According to PBEsol, a 2D sheet of ordered ReS0.5Se1.5 (at the lattice parameters of W2SSe3) (remark: doubtful) has a work function φ of 4.3 eV. At the PBEsol level, CuH2N [I-4] (at 2 GPa) shows an average electron effective mass of 1.37 mₑ. According to PBE, ordered InP0.4Sb0.6 [I-4m2] (at the lattice parameters of In5As2Sb3) has an average nearest-neighbor distance ⟨d_NN⟩ of 2.764 Å and an average P-site bond length (4 nearest neighbors) of 2.693 Å. According to vdW-DF-C09, ordered GaP0.5Sb0.5 [P3m1] has a volume per atom of 25 Å³ per atom. At the HSE06 level, a sheet of Sb2Se3 (-2% biaxial strain in its plane) shows a calculated E_g of 1.3 eV. According to PBEsol, CsLaMoO5 [P4/nmm] (at 6 GPa) (remark: doubtful) has a hole effective mass (harmonic mean over directions) of 2.634 mₑ. At the PBE+D3(BJ) level, HfZrSn2S8 [P3m1] (+0.8% isotropic strain within the (0001) plane) shows a cell parameter a of 3.672 Å, a lattice parameter c of 23.17 Å, a mass per unit volume of 4.685 g/cm3, an average nearest-neighbor distance ⟨d_NN⟩ of 2.570 Å, a minimum first-shell distance around Hf of 2.551 Å and a largest Hf–ligand distance in the first coordination shell of 2.552 Å. According to PET-MAD-S 1.6 (machine-learned potential), zinc-blende MgO (at the lattice parameters of ZnO) (remark: without LO-TO splitting) has a highest optical phonon frequency at Γ of 520 1/cm. As measured, unstrained MgO (rocksalt, Fm-3m) has a highest zone-centre phonon of 396 cm⁻¹ (single crystal, 300 K, infrared spectroscopic ellipsometry). According to revTPSS, B1 ScN has a G_H of 165.6 GPa, an E_VRH of 392.3 GPa, a C11 of 426.4 GPa, a C12 of 97.97 GPa, a C44 of 166.5 GPa and a Poisson's ratio (Hill) of 0.185. At the rSCAN level, CoB [Pnma] (uniaxially strained by +2.4% along [010], zero transverse strain) shows a calculated E_g of 0.0 eV. In the lab, unstrained CoB (Pnma) shows a band gap of 0 eV (a metal, no gap). At the PET-MAD-S 1.6 (machine-learned potential) level, orthorhombic Cu3AsS4 (-1.6% isotropic strain within the (001) plane) shows a volume per atom of 18 Å³ per atom. Measurements on unstrained Cu3AsS4 (Pmn21) find a volume of 18.37 Å³/atom (diffraction). According to r²SCAN, Sn2Si4CGe5 [Cm] (at 4 GPa) has a largest Sn–ligand distance in the first coordination shell of 2.243 Å and a ΔV/V of -4.471 %.